## Ga3PAs2 (space group P3m1, trigonal), -3% uniaxial strain along [1-100]
MACE-MPA-0 (machine-learned potential) results
energy relative to the unstrained cell: 6.299 meV/atom
uniaxial stress, positive in tension: -2.914 GPa

## SnGeSi2O8 (space group Imm2), -1% biaxial strain in the (001) plane
SevenNet-l3i5 (machine-learned potential) results
energy relative to the unstrained cell: 1.865 meV/atom
mean in-plane stress, positive in tension: -3.165 GPa

## Sc2InGaO6 (scandium indium gallium oxide) (space group P-3m1, trigonal)
DFT-r2SCAN results
mean electron effective mass: 0.31 electron masses

## BaPbZr2O6 (barium lead zirconium oxide) (space group I-42m, tetragonal)
MACE-MPA-0 (machine-learned potential) results
lowest optical phonon at the zone centre (negative if imaginary): -67.89 cm⁻¹

## TaSnS4 (tantalum tin sulfide), freestanding sheet, +3% biaxial strain in its plane
DFT-r2SCAN results
density of states within about 0.2 eV of the Fermi level: 0.386 states/eV per atom

## CsO3Cl (space group R3m, rhombohedral), +1.5% biaxial strain in the (11-20) plane
DFT-PBE results
remark: without LO-TO splitting
highest zone-center phonon frequency: 878 cm⁻¹

## MgInAlO4 (space group R3m)
MACE-MPA-0 (machine-learned potential) results
elastic constant C44: 72.91 GPa
Poisson's ratio (Hill average): 0.311
longitudinal speed of sound in a polycrystal: 7.163 km/s
transverse speed of sound in a polycrystal: 3.753 km/s
elastic Debye temperature: 553.0 K

## MnNiPO5 (space group C2/c, monoclinic)
PBE+U results
net magnetic moment: 0.25 μB per atom

## VSi5C6 (space group P-4m2, tetragonal)
PET-OMAD-S (machine-learned potential) results
formation energy: -0.14 eV per atom

## diamond cubic Sn
PBE+D3(BJ) results
density of states within about 0.2 eV of the Fermi level: 0.063 states/eV per atom

## Gd3Ge2Si3 (space group P-62c, hexagonal)
PBE+U results
volume: 21.1 Å³ per atom

## WMo3C4 (tungsten molybdenum carbide) (space group P6_3/mmc, hexagonal)
DFT-PBEsol results
density of states within about 0.4 eV of the Fermi level: 0.332 states/eV per atom

## Pb2InVO6 (space group P4/mmm)
PET-MAD-S 1.6 (machine-learned potential) results
remark: without LO-TO splitting
highest zone-center phonon frequency: 777 cm⁻¹

## MnCo7 (space group P4/mmm), +2% biaxial strain in the (001) plane
DFT-PBEsol results
strain normal to the (001) plane: -2.924 %

## CdZnS2 (cadmium zinc sulfide) (space group P-6m2, hexagonal), started as Amm2
GLLB-SC results
theoretical smallest direct gap: 1.652 eV

## In3AlAs4 (indium aluminum arsenide) (space group Amm2, orthorhombic)
DFT-PBE results
density: 4.976 g/cm³
mean distance to the nearest neighbour: 2.581 Å
lattice constant a: 4.291 Å
lattice constant b: 8.592 Å
lattice constant c: 12.15 Å
mean distance from the As site to its 4 nearest neighbours: 2.631 Å

## InBiO2 (indium bismuth oxide) (space group P6_3/mmc, hexagonal)
DFT-PBE results
volume: 19.8 Å³ per atom

## PtSeTe, sheet, +0.5% biaxial strain in its plane
DFT (LDA) results
remark: doubtful
work function: 5.30 eV

## 2H-SiC (space group P6_3mc, hexagonal), started as wurtzite
DFT-PBE results
theoretical band gap: 2.47 eV
lab value: band gap 3.2 eV (2H)

## CsKCdSe2 (space group P-4m2)
GW (G0W0@PBE) results
theoretical smallest direct gap: 2.302 eV

## perovskite BaZrS3, -3% biaxial strain in the (010) plane
DFT-PBEsol results
hole mass (harmonic mean over directions): 0.431 m_e
energy relative to the unstrained cell: 18.11 meV/atom
mean in-plane stress, positive in tension: -3.626 GPa

## CsInS2 (space group I-42d)
DFT (LDA) results
remark: doubtful: it includes the strain energy of another functional's geometry
formation energy: -1.13 eV per atom

## AlP (space group P63/mmc)
DFT (LDA) results
remark: without LO-TO splitting
highest zone-center phonon frequency: 545 cm⁻¹

## CoNi3Ge4 (cobalt nickel germanide) (space group Pm, monoclinic), -1% uniaxial strain along [001]
DFT-PBEsol results
density of states within about 0.2 eV of the Fermi level: 0.334 states/eV per atom
energy relative to the unstrained cell: 0.543 meV/atom
uniaxial stress, positive in tension: -1.292 GPa

## YInAl2N4 (space group P4/mmm)
DFT-r2SCAN results
remark: doubtful
hole mass (harmonic mean over directions): 0.720 m_e

## Heusler TiCo2Sn (space group Fm-3m)
DFT-PBE results
remark: doubtful
density of states within about 0.2 eV of the Fermi level: 0.299 states/eV per atom

## InSbNi2O6 (space group R3, rhombohedral), -3% biaxial strain in the (0001) plane
mBJ results
largest spin moment on one atom: 1.749 μB
lab value: unstrained InSbNi2O6 (trigonal corundum-related Ni3TeO6 type, R3): ordered moment 1.89 μB (for Ni, 1.7 K, neutron powder diffraction)

## FeAu2Ni intermetallic (space group P4/mmm, tetragonal)
EAM (force field) results
remark: not the ground state
elastic constant C44: 64.70 GPa
Poisson's ratio (Hill average): 0.376
longitudinal speed of sound in a polycrystal: 3.672 km/s
transverse speed of sound in a polycrystal: 1.638 km/s
elastic Debye temperature: 227.7 K

## cubic perovskite CsCaBr3
DFT-PBE results
volume: 38.3 Å³ per atom

## AlInO3 (space group R3c), +1.6% biaxial strain in the (0001) plane
AM05 results
theoretical smallest direct gap: 2.256 eV

## Sc2Ge2Te5 (space group P-3m1, trigonal), -0.75% biaxial strain in the (0001) plane
rev-vdW-DF2 results
energy relative to the unstrained cell: 0.899 meV/atom
mean in-plane stress, positive in tension: -0.640 GPa

## CrSe2 (chromium selenide) (space group P-3m1, trigonal), +0.75% biaxial strain in the (0001) plane
DFT (LDA) results
volume: 18.8 Å³ per atom